Simulation summary

crystal & space group & case & measured & theory & result \\
\hline
w-BN & P63mc & - & BN (hexagonal (α-BN), P63/mmc): band gap = 6.0 eV (approximate) & DFT-LDA & calculated band gap E$_{g}$ 4.9 eV \\
NiAs-type PtSn & - & - & - & DFT-LDA & lowest zone-centre optic mode frequency (negative when imaginary) 79.18 cm^-1 \\
AuCd-type MoPt & - & - & - & DFT (PBEsol) & bulk resistivity at room temperature 21 uOhm cm \\
rocksalt SiC & - & - & - & r2SCAN meta-GGA & N(E) within ~0.2 eV of E$_{F}$ 0.099 states/eV per atom; energy relative to zinc blende 834.3 meV/atom \\
L21 NbRu$_{2}$Al & - & at 3 GPa & - & PET-OMAD-S (machine-learned potential) & G$_{Hill}$ 130.2 GPa; isotropic Young's modulus in the Voigt–Reuss–Hill (VRH) scheme 331.4 GPa; elastic stiffness c11 419.7 GPa; elastic stiffness c12 154.4 GPa; elastic stiffness c44 128.6 GPa; VRH Poisson's ratio 0.273 \\
ScS & P6$_{3}$/mmc & - & ScS (Fm-3m): volume = 17.23 Å³/atom (diffraction) & PET-OMAD-S (machine-learned potential) & mean atomic volume 17 Å³/atom \\
ordered Mg$_{0.5}$Zn$_{0.5}$O & P$\bar{6}$m2 & - & - & PBEsol+U & hole effective mass m$_{h}$* harmonically averaged over directions 1.095 m_0 \\
Ag$_{2}$O & P$\bar{3}$m1 & on the lattice of Ti2O & - & DFT (PBEsol) & phonon contribution to the basal-plane electrical resistivity at room temperature 16.96 uOhm cm; phonon-limited electrical resistivity ρ$_{c}$ at room temperature 15.32 uOhm cm; electron-phonon coupling constant λ 0.380; conduction-electron mean free path at room temperature 6.088 nm \\